{"formula": "BaVO3", "sg": "Pm-3m", "xc": "r2SCAN", "theoretical band gap [eV]": 0.0}
{"formula": "CoCu3", "sg": "I4/mmm", "xc": "PBE", "magnetic moment [μB per atom]": 0.4}
{"formula": "HfPb2Se6Zr", "sg": "Cm", "xc": "rSCAN", "formation energy [eV per atom]": -1.0}
{"formula": "B5InP6", "sg": "Amm2", "xc": "PBE+D3(BJ)", "volume [Å³ per atom]": 17}
{"formula": "FeCoNi", "sg": "I4mm", "xc": "r2SCAN", "density of states within about 0.2 eV of the Fermi level [states/eV per atom]": 0.734, "mean Fermi velocity [10⁵ m/s]": 3.475, "spin polarisation near the Fermi level [%]": -59.85, "largest spin moment on one atom [μB]": 2.898}
{"formula": "H3ILi4O3", "sg": "P21/m", "xc": "LAK", "theoretical band gap [eV]": 4.8}
{"formula": "ordered Zr0.5Ti0.5Cl4", "sg": "P2", "case": "+1.5% biaxial strain in the (001) plane", "xc": "CHGNet 0.3.0+D3(BJ) (machine-learned potential)", "volume [Å³ per atom]": 25}
{"formula": "copper diselenite (CuSe2O5)", "sg": "C2/c", "case": "+0.75% biaxial strain in the (010) plane", "xc": "LDA+U", "remark": "not the ground state", "largest spin moment on one atom [μB]": 0.000, "lab value": "unstrained CuSe2O5 (monoclinic, C2/c): ordered moment = 0.52 μB (single crystal, for Cu, 6 K, single-crystal neutron diffraction)"}
{"formula": "Al8Mn4Ta", "sg": "I4/mmm", "xc": "MACE-MPA-0 (machine-learned potential)", "bulk modulus [GPa]": 110}
{"formula": "GaTi", "sg": "P4/nmm", "case": "on the lattice of TiAl", "xc": "r2SCAN", "theoretical band gap [eV]": 0.0}
{"formula": "Al2Co2Cu", "sg": "I4/mmm", "xc": "PBE", "remark": "doubtful", "magnetic moment [μB per atom]": 0.5}
{"formula": "NiC3P4", "sg": "I-42m", "xc": "MACE-MPA-0 (machine-learned potential)", "bulk modulus [GPa]": 120}